Computed values

Task: estimate the MACE-MPA-0 (machine-learned potential) result for AuInO [Cmme] (under biaxial strain of -2.25% in the (001) plane).
Answer: volume 21.5 Å³ per atom

Q: What does optB88-vdW give for F6Pb2Zn [I4/mmm] (at p = 7.5 GPa)?
A: The volume is 13.0 Å³ per atom.

Task: estimate the PBE+D3(BJ) result for MoSSe [P-3m1].
Answer: volume 18.5 Å³ per atom

Task: estimate the DFT-LDA result for AsB2GaN2 [Cm] (under biaxial strain of +1.2% in the (001) plane).
Answer: volume 10.0 Å³ per atom

Task: estimate the DFT (PBE) result for KOSeTi [Pmm2].
Answer: volume 24.3 Å³ per atom

Q: What does GFN1-xTB (tight binding) give for MgAg6Cl8 [Fm-3m]?
A: The volume is 22.2 Å³ per atom.

Q: What does DFT-LDA give for ordered Cd0.25Zn0.75S [P-43m]?
A: The volume is 20.2 Å³ per atom.

Q: What does PET-MAD-S 1.6 (machine-learned potential) give for AsMg3P [Cmme]?
A: The volume is 22.4 Å³ per atom.

Q: What does DFT (PBEsol) give for KLaO6Ru2 [Amm2] (under biaxial strain of +3.6% in the (001) plane)?
A: The volume is 12.4 Å³ per atom.

Task: estimate the r2SCAN meta-GGA result for LuO7ScSi2 [C2/m] (67% unlike-species pairs, C2 ordering).
Answer: volume 12.0 Å³ per atom

Q: What does DFT (PBEsol) give for ordered Mg0.75Zn0.25Se [P-6m2]?
A: The volume is 23.8 Å³ per atom.

Q: What does SevenNet-0 (machine-learned potential) give for B3Ba3CaF3Mg2O9 [R3]?
A: The volume is 14.6 Å³ per atom.

Task: estimate the DFT (PBEsol) result for Si2Sr [P4_132].
Answer: volume 22.9 Å³ per atom
In the lab, it shows a volume of 23.26 Å³/atom (diffraction).

Task: estimate the GFN1-xTB (tight binding) result for ordered Si0.5Ge0.5 [Pm] (under uniaxial strain of -1% in the [001] direction).
Answer: volume 23.0 Å³ per atom

Task: estimate the r2SCAN meta-GGA result for In9La2Mg [P-3m1] (under biaxial strain of -3% in the (0001) plane).
Answer: volume 25.2 Å³ per atom

Task: estimate the DFT (PBEsol) result for NiCu3Al3 [Cm] (-2.25% uniaxial strain along [010]).
Answer: volume 12.4 Å³ per atom

Q: What does CHGNet 0.3.0 (machine-learned potential) give for B2CLuNi2 [I4/mmm]?
A: The volume is 10.4 Å³ per atom.

Task: estimate the MACE-MPA-0 (machine-learned potential) result for N8Nb4Ta3Zr [P3m1].
Answer: volume 11.0 Å³ per atom

Task: estimate the DFT (PBEsol) result for ordered Sn0.25Si0.25Ge0.5 [P3m1] (33% unlike-species pairs, P3m1 ordering).
Answer: volume 24.8 Å³ per atom

Q: What does DFT (PBE) give for ordered W0.5Mo0.5N [Pmm2] (under biaxial strain of -2% in the (010) plane)?
A: The volume is 10.0 Å³ per atom.

Q: What does DFT (PBE) give for NiCuAl2 [P4/mmm] (+3% biaxial strain in the (001) plane)?
A: The volume is 12.9 Å³ per atom.

Task: estimate the DFT-LDA result for AsGa3Sb2 [P3m1].
Answer: volume 25.9 Å³ per atom

Q: What does DFT (PBE) give for PtAl3 [P2/m]?
A: The volume is 16.8 Å³ per atom.

Task: estimate the DFT (PBE) result for Co4Fe3Ni2Si3 [P-3m1].
Answer: volume 11.2 Å³ per atom

Q: What does PBE+D3(BJ) give for ordered Hf0.75Zr0.25S2 [P2/m]?
A: The volume is 21.6 Å³ per atom.

Q: What does PET-OMAD-S (machine-learned potential) give for Sn5Si9 [R3m] (+1.2% uniaxial strain along [11-20])?
A: The volume is 24.9 Å³ per atom.

Task: estimate the DFT (PBEsol) result for HLaO2 [P2_1/m].
Answer: volume 13.0 Å³ per atom

Task: estimate the EAM (force field) result for Cu3Au-type Au3Pd.
Answer: volume 16.4 Å³ per atom

Q: What does DFT (PBEsol) give for K2NbO6Sb [Pmm2]?
A: The volume is 12.6 Å³ per atom.

Task: estimate the DFT (PBE) result for AgAl2Cu [Pmm2] (under uniaxial strain of +4.5% in the [001] direction).
Answer: volume 15.6 Å³ per atom

Q: What does SevenNet-0+D3(BJ) (machine-learned potential) give for PbZrO3 [P4mm]?
A: The volume is 14.9 Å³ per atom.
In the lab, PbZrO3 (Pbam) shows a volume of 14.25 Å³/atom (300 K, diffraction).

Q: What does PBE+U give for FeMnNa14O9 [P3]?
A: The volume is 15.0 Å³ per atom.